Within DFT-PBE, Cu2InAlO4 (space group C2/m) is found to have a theoretical minimum direct energy gap of 1.234 eV. SnGeS4 (space group #156) was studied in PET-MAD-S 1.6+D3(BJ) (machine-learned potential), where its ΔE_f equals -0.46 eV per atom. MgAl2 (space group #227) (+0.75% equibiaxial strain in (001)) was studied in MACE-MPA-0 (machine-learned potential), where its average volume per atom equals 18.9 A^3/atom. Fe2CoNi (space group #63) was studied in PET-OMat-S (machine-learned potential) (remark: without LO-TO splitting), where its maximum zone-center phonon frequency (no LO-TO splitting) equals 286 cm⁻¹. TaNbCN (space group #25) was studied in DFT-PBEsol, where its average volume per atom equals 10.9 A^3/atom. InAl2Sb2As (space group P3m1) was studied in SevenNet-l3i5 (machine-learned potential) (remark: without LO-TO splitting), where its maximum zone-center phonon frequency (no LO-TO splitting) equals 330 cm⁻¹. NbSiC2 (space group #156) (P3m1 configuration, 12% heteroatomic pairs) was studied in DFT-PBEsol, where its ρ equals 4.979 g/cm^3, its mean NN distance equals 1.964 Å, its cell length a equals 3.205 Å and its c-axis length equals 21.74 Å. Within revPBE, AgNaHI (space group P4mm) is found to have a theoretical minimum direct energy gap of 1.373 eV. VSiC2 (space group #186) was studied in PET-OMat-S (machine-learned potential), where its Hill shear modulus equals 85.60 GPa, its polycrystalline Young's modulus (Hill) equals 223.9 GPa, its elastic modulus C11 equals 342.3 GPa, its elastic modulus C12 equals 124.8 GPa, its elastic modulus C13 equals 108.6 GPa and its elastic modulus C33 equals 379.4 GPa. HfPtSe4 (space group P-3m1) was studied in rev-vdW-DF2, where its mean density of states in a window of roughly ±0.4 eV centred on E_F equals 0.161 states/eV per atom. In4PAsSb2 (space group #156) (-2.25% biaxial strain in (0001), no Poisson relaxation) was studied in DFT-PBEsol, where its E_strained − E_unstrained equals 13.72 meV per atom and its average in-plane normal stress (+ tensile, − compressive) equals -3.027 GPa. GeSiO4 (space group Cmmm) (+4.5% shear strain between [010] and [100]) was studied in GW (G0W0 from LDA), where its theoretical minimum direct energy gap equals 5.062 eV. Nb2CP MAX phase was studied in DFT-r2SCAN, where its cell length a equals 3.305 Å, its c-axis length equals 11.54 Å, its ρ equals 6.962 g/cm^3 and its mean NN distance equals 2.315 Å. In the lab, it shows a = 3.28, c = 11.5 Å (powder) and a density of 7.09 g/cm³ (theoretical density from lattice parameters). Within WC, LiFeBiNbO6 (space group #6) is found to have a maximum atom-resolved spin moment of 3.982 Bohr magnetons. Mn (space group Im-3m) was studied in DFT-PBEsol, where its average volume per atom equals 10.4 A^3/atom. In experiments on Mn (I-43m), the volume is 12.21 Å³/atom (298 K, diffraction). Within WC, Sc4InN5 (space group R-3m) (+2% biaxial strain in the (0001) plane) is found to have a hole effective mass m_h* harmonically averaged over directions of 0.587 m0.